Computed values

C3Si [#44] by vdW-DF -> volume per atom 8.5 Å^3/atom
ordered Sc0.25In0.75N [#8] by DFT (PBEsol) -> min. Sc–1NN distance 2.097 Å, distance from scandium to the furthest atom in its first coordination sphere 2.103 Å
Cu2In5 [#139], under 8 GPa pressure by PET-OMat-S (machine-learned potential) -> volume per atom 19.3 Å^3/atom
ordered Cs0.5Rb0.5MgF3 [#187] by PET-MAD-S 1.6+D3(BJ) (machine-learned potential) -> volume per atom 16.4 Å^3/atom
Na2Zn2CSe [P4mm], +3% uniaxial strain along [110] by PBE+D3(BJ) -> volume per atom 16.9 Å^3/atom
AsCuSe2 [#160] by DFT (PBE) -> volume per atom 24.5 Å^3/atom
Pb2Pd [#140], under 2 GPa pressure by EAM (force field) (remark: doubtful: it relaxed to a cell whose proportions differ from the given one's by over 8%) -> volume per atom 24.3 Å^3/atom [measured: Pb2Pd (I4/mcm) at ambient pressure: volume = 22.95 Å³/atom (diffraction)]
AlGe2S5Sb, sheet, biaxial strain ε∥ = -1.6% by PW91 -> calculated minimum direct energy gap 0.822 eV